Simulation summary

Crystal & Symmetry & Theory & Result & measured \\
\hline
1T-vanadium diselenide & - & PBE+U & orientation-averaged shear modulus G 7.42 GPa; Young's modulus of a randomly oriented polycrystal 18.7 GPa; ν (polycrystalline) 0.260 & - \\
infinite-layer LaNiO$_2$ & - & r2SCAN+D3 & orientation-averaged shear modulus G 76.0 GPa; Young's modulus of a randomly oriented polycrystal 197 GPa; ν (polycrystalline) 0.299; elastic tensor component C$_{11}$ 332 GPa; elastic tensor component C$_{12}$ 143 GPa; elastic tensor component C$_{13}$ 71.7 GPa & - \\
B4C & Cm & B3LYP & orientation-averaged shear modulus G 219 GPa; Young's modulus of a randomly oriented polycrystal 504 GPa; ν (polycrystalline) 0.153 & B4C (R-3m): shear modulus = 188 GPa (ceramic, hot-pressed, 99.6% dense, resonance frequency), Young's modulus = 440 GPa, Poisson's ratio = 0.18 (ceramic, hot-pressed, 99.5% dense) \\
ceria (CeO2) & Fm-3m & vdW-DF2 & orientation-averaged shear modulus G 63.3 GPa; Young's modulus of a randomly oriented polycrystal 167 GPa; ν (polycrystalline) 0.319; elastic tensor component C$_{11}$ 295 GPa; elastic tensor component C$_{12}$ 83.5 GPa; elastic tensor component C$_{13}$ 83.5 GPa & shear modulus = 82.7 GPa (cubic fluorite, ceramic, ultrasonic shear sound speed and XRD density), Young's modulus = 249 GPa (fluorite, polycrystal, 298 K), Poisson's ratio = 0.3 (fluorite, 298 K), C11 = 403 GPa (Brillouin scattering), C12 = 105 GPa (fluorite, single crystal, 298 K) \\
zircon-type holmium orthovanadate & - & B3LYP & orientation-averaged shear modulus G 55.1 GPa; Young's modulus of a randomly oriented polycrystal 146 GPa; ν (polycrystalline) 0.322; elastic tensor component C$_{11}$ 246 GPa; elastic tensor component C$_{12}$ 45.9 GPa; elastic tensor component C$_{13}$ 87.2 GPa & C11 = 246.4 GPa \\
alpha-tungsten monoboride & I4$_1$/amd, tetragonal & BLYP & orientation-averaged shear modulus G 166 GPa; Young's modulus of a randomly oriented polycrystal 424 GPa; ν (polycrystalline) 0.273; elastic tensor component C$_{11}$ 499 GPa; elastic tensor component C$_{12}$ 214 GPa; elastic tensor component C$_{13}$ 223 GPa & WB (β, orthorhombic Bf CrB-type, Cmcm): Young's modulus = 608 GPa \\
O'3-sodium nickel oxide & - & AM05 & orientation-averaged shear modulus G 66.0 GPa; Young's modulus of a randomly oriented polycrystal 166 GPa; ν (polycrystalline) 0.257; elastic tensor component C$_{11}$ 156 GPa; elastic tensor component C$_{12}$ 87.1 GPa; elastic tensor component C$_{13}$ 56.8 GPa & - \\
Ta2AlC MAX phase & P63/mmc & r2SCAN0 & orientation-averaged shear modulus G 128 GPa; Young's modulus of a randomly oriented polycrystal 321 GPa; ν (polycrystalline) 0.255; elastic tensor component C$_{11}$ 365 GPa; elastic tensor component C$_{12}$ 157 GPa; elastic tensor component C$_{13}$ 138 GPa & shear modulus = 121 GPa (polycrystal, experiment), Young's modulus = 292 GPa (211 MAX phase), Poisson's ratio = 0.2 (211 MAX phase) \\
BaFeSi$_4$O$_{10}$ & P4/ncc, tetragonal & revPBE & orientation-averaged shear modulus G 25.9 GPa; Young's modulus of a randomly oriented polycrystal 69.7 GPa; ν (polycrystalline) 0.347; elastic tensor component C$_{11}$ 156 GPa; elastic tensor component C$_{12}$ 68.8 GPa; elastic tensor component C$_{13}$ 46.1 GPa & - \\
chalcopyrite ZnSnAs2 & I-42d & LAK & orientation-averaged shear modulus G 35.9 GPa; Young's modulus of a randomly oriented polycrystal 88.9 GPa; ν (polycrystalline) 0.239; elastic tensor component C$_{11}$ 88.0 GPa; elastic tensor component C$_{12}$ 40.0 GPa; elastic tensor component C$_{13}$ 40.5 GPa & Young's modulus = 97.7 GPa \\
spinel zinc thiochromite & Fd$\bar{3}$m, cubic & MS2 & orientation-averaged shear modulus G 45.2 GPa; Young's modulus of a randomly oriented polycrystal 118 GPa; ν (polycrystalline) 0.299; elastic tensor component C$_{11}$ 145 GPa; elastic tensor component C$_{12}$ 74.1 GPa; elastic tensor component C$_{13}$ 74.1 GPa & - \\
TlCl & Pm-3m & DFT-HSE06 & orientation-averaged shear modulus G 8.47 GPa; Young's modulus of a randomly oriented polycrystal 22.6 GPa; ν (polycrystalline) 0.336; elastic tensor component C$_{11}$ 41.8 GPa; elastic tensor component C$_{12}$ 13.6 GPa; elastic tensor component C$_{13}$ 13.6 GPa & shear modulus = 9 GPa, Young's modulus = 25 GPa, Poisson's ratio = 0.33 (CsCl type, 300 K, Hill average from single-crystal constants, ultrasonic pulse), C11 = 40.1 GPa (single crystal), C12 = 15.3 GPa (single crystal) \\